With SevenNet-l3i5 (machine-learned potential), we obtain for Ge3Si3N8 [C2] (+2% biaxial strain in the (010) plane) a volume per atom of 10.8 Å³ per atom.

Calculations on SrHfTa2O8 [Cm, monoclinic] (-1.5% (001) biaxial strain) with GGA-PBEsol yield a volume per atom of 13.1 Å³ per atom.

Calculations on TiMoS5 [Pmn2_1, orthorhombic] (at a pressure of 2 GPa) with GGA-PBE yield a volume per atom of 21.4 Å³ per atom.

In the lab, Hf2Cu (I4/mmm) shows a volume of 18.64 Å³/atom (diffraction). Calculations on MoSi2-type Hf2Cu [I4/mmm] with GGA-PBE yield a volume per atom of 18.8 Å³ per atom.

With PET-OMAD-S (machine-learned potential), we obtain for TlBiSe2 [R-3m] (+1.2% biaxial strain in the (0001) plane) a volume per atom of 28.8 Å³ per atom.

With rev-vdW-DF2, we obtain for Ni2As2S3Se3 [R3] (remark: doubtful: the cell's symmetry or starting geometry may have kept it from a lower structure) a volume per atom of 19.4 Å³ per atom.

With PET-OMat-S (machine-learned potential), we obtain for Au3Ag2Cu2Al2 [P3m1, trigonal] (at a pressure of 3 GPa) a volume per atom of 15.5 Å³ per atom.

When Cu2O (Pn-3m) at ambient pressure is measured, the volume is 12.97 Å³/atom (diffraction). With PBE+U, we obtain for Cu2O [Pn-3m, cubic] (at a pressure of 6 GPa) a volume per atom of 13.2 Å³ per atom.

With GGA-PBE, we obtain for W3Mo2Fe5P6 [Cm] a volume per atom of 13.0 Å³ per atom.

Calculations on LaPtSb [P-6m2, hexagonal] with GGA-PBE yield a volume per atom of 25.7 Å³ per atom.

In the lab, Cu2SnS3 (Cc) shows a volume of 20.11 Å³/atom (diffraction). Calculations on Cu2SnS3 [Cc, monoclinic] with SevenNet-l3i5 (machine-learned potential) yield a volume per atom of 20.5 Å³ per atom.

Calculations on Ni5Zn4Ga [P4/m, tetragonal] (-2.4% uniaxial deformation along [001]) with PET-OMat-S (machine-learned potential) yield a volume per atom of 12.0 Å³ per atom.